Simulation summary

InGaAlP3 (Imm2) | GGA-PBEsol | computed energy band gap 1.42 eV
monoclinic Al6NbTi (No. 12), (100) plane strained biaxially by -1% | LDA | computed energy band gap 0.00 eV
tetragonal ZrAl2SrO6 (No. 121) | HSEsol | computed energy band gap 4.27 eV
Ba2ScTaO6 (P4/mmm) | PBE0 | computed energy band gap 3.03 eV [experiment: Ba2ScTaO6 (Fm-3m): band gap = 4.66 eV (powder, diffuse reflectance)]
monoclinic VTi2Hf2N5 (No. 12) | LAK | computed energy band gap 0.00 eV
orthorhombic CsB2C6 (No. 38), [010] axis strained uniaxially by +1.6% | WC | computed energy band gap 0.00 eV
BiScO3 (R3m) | r²SCAN | computed energy band gap 3.29 eV
perovskite MnCaO3 (No. 62) | HSE06 (remark: not the ground state) | computed energy band gap 1.72 eV [experiment: band gap = 1.55 eV (onset of optical conductivity)]
rutile ZnF2 (No. 136), [100] axis strained uniaxially by +1.6% | GW (G0W0@PBE) | computed energy band gap 6.85 eV [experiment: unstrained ZnF2 (P42/mnm): band gap = 7.0 eV]
rhombohedral InMn2BiO6 (No. 146) | HSE06 (remark: doubtful: the step to a band edge, which was taken from another method's bands, may not hold here) | computed energy band gap 0.44 eV
PtNiAl2 (Pmn21), +0.5% biaxial strain in the (100) plane | GGA-PBE | computed energy band gap 0.00 eV
C15 Cu2Mg, at 15 GPa | RPBE | computed energy band gap 0.00 eV [experiment: Cu2Mg (Fd-3m) at ambient pressure: band gap = 0 eV (a metal, no gap)]
monoclinic MoWS4 (No. 6) | GW (G0W0@PBEsol) | computed energy band gap 1.20 eV [experiment: MoWS4 (alloy, P63/mmc): band gap = 1.4 eV (photoluminescence at ambient conditions)]
rhombohedral AuLiCl2 (No. 166), at 9 GPa | GGA-PBEsol | computed energy band gap 0.86 eV
HfSn3O8 (C2/m), +0.8% biaxial strain in the (001) plane | HSE06@PBE | computed energy band gap 3.63 eV
tetragonal RuTiLa2O6 (No. 123) | GGA-PBE (remark: doubtful: the gap is so narrow that the bands may be crossed or inverted) | computed energy band gap 0.06 eV